First-principles data

When HgZn4SeTe4 (#1) ((001)-plane biaxial strain: +0.8%) is calculated with HSE06 hybrid DFT, the volume per atom is 29.1 Å3/atom.
When Au3PtKC6N6 (#149) is calculated with DFT (PBEsol), the volume per atom is 17.5 Å3/atom.
We ran DFT (PBEsol) on B5Al3N4As4 (#160) and found that its volume per atom is 11.7 Å3/atom.
We ran r2SCAN meta-GGA on the Pt-Ag-Au-Ga compound Pt2AgAuGa4 (#6) and found that its volume per atom is 16.7 Å3/atom.
We ran N12 on cesium tin iodide (Cs2SnI6) (#225) and found that its volume per atom is 46.8 Å3/atom. Experiment gives it a volume of 43.67 Å³/atom (293 K, diffraction).
When Co2LaSiN (#63) is calculated with MACE-MPA-0 (machine-learned potential), the volume per atom is 13.7 Å3/atom.
We ran DFT (PBEsol) on X2-Y2SiO5 ((010)-plane biaxial strain: +1%) and found that its volume per atom is 13.5 Å3/atom. As measured, unstrained Y2SiO5 (C2/c) has a volume of 13.32 Å³/atom (diffraction).
We ran r2SCAN meta-GGA on ZrBi2Ag2O4Se2 (#139) and found that its volume per atom is 16.6 Å3/atom.
We ran MACE-MPA-0+D3(BJ) (machine-learned potential) on yttrium phosphide (YP5) (#11) (+2% axial strain in the [100] direction) and found that its volume per atom is 19.9 Å3/atom.
When Zr2AgAuCd4 (Amm2) is calculated with SOGGA, the volume per atom is 19.4 Å3/atom.
We ran MACE-MPA-0 (machine-learned potential) on the Ru-Rh-Pt compound Ru3RhPt2 (#156) and found that its volume per atom is 14.5 Å3/atom.
We ran DFT (PBEsol) on WAs2 (I4/mcm) and found that its volume per atom is 16.5 Å3/atom.
When cesium rubidium mercury telluride (CsRbHgTe) (#215) is calculated with DFT (PBEsol), the volume per atom is 40.3 Å3/atom.
When vanadium molybdenum telluride (V2MoTe6) (#12) (-0.75% axial strain in the [100] direction) is calculated with HSE06+D3(BJ), the volume per atom is 22.5 Å3/atom.
We ran HSE06 hybrid DFT on D022 Al3V ((110)-plane biaxial strain: -1%) and found that its volume per atom is 14.1 Å3/atom.
We ran PET-OMat-S (machine-learned potential) on the Ba-Rh-Pd-Sn compound Ba2RhPdSn4 (#38) (at a pressure of 3 GPa) and found that its volume per atom is 26.4 Å3/atom.
We ran r2SCAN meta-GGA on SrTiO3 (I4/m) and found that its volume per atom is 14.1 Å3/atom. As measured, SrTiO3 (Pm-3m) has a volume of 11.91 Å³/atom (diffraction).
When indium sulfide (InS) (#139) (at a pressure of 1.5 GPa) is calculated with HSE06 hybrid DFT, the volume per atom is 21.8 Å3/atom. Measurements on InS (Pnnm) at ambient pressure find a volume of 23.29 Å³/atom (diffraction).
We ran DFT (PBEsol) on HfNbF6 (Fm-3m) and found that its volume per atom is 17.4 Å3/atom.
We ran r2SCAN meta-GGA on Mg3BN3 (#123) (+1.5% axial strain in the [001] direction) and found that its volume per atom is 10.7 Å3/atom. When unstrained Mg3BN3 (P63/mmc) is measured, the volume is 12.46 Å³/atom (diffraction).
We ran MACE-MPA-0 (machine-learned potential) on the Fe-Pt-Pd compound FePt6Pd (#139) and found that its volume per atom is 15.3 Å3/atom.
We ran MACE-MPA-0 (machine-learned potential) on the La-Pt-Ni-Pd compound La2Pt8NiPd (#191) and found that its volume per atom is 18.6 Å3/atom.
We ran SevenNet-l3i5 (machine-learned potential) on the Ti-Co-Al compound TiCo6Al6 (#71) ((001)-plane biaxial strain: -2%) and found that its volume per atom is 12.5 Å3/atom.
When the Y-Au-Ag compound Y2AuAg3 (#99) is calculated with SevenNet-0 (machine-learned potential), the volume per atom is 21.7 Å3/atom.